We ran GGA-PBEsol on BC2As (Pmm2) (+2% biaxial strain in the (100) plane) and found that its volume is 9.5 Å³/atom. We ran r2SCAN+D3(BJ)-ATM on WMoS$_4$ (P$\bar{6}$m2, #187) and found that its volume is 18.2 Å³/atom. In the lab, OsSe2 (Pa-3) shows a volume of 17.52 Å³/atom (diffraction). When OsSe2 (Pnnm) is calculated with PET-OMat-S+D3(BJ) (machine-learned potential), the volume is 18.5 Å³/atom. In experiments on AuGa2 (Fm-3m), the volume is 18.57 Å³/atom (diffraction). When fluorite-type AuGa$_2$ is calculated with r²SCAN, the volume is 19.0 Å³/atom.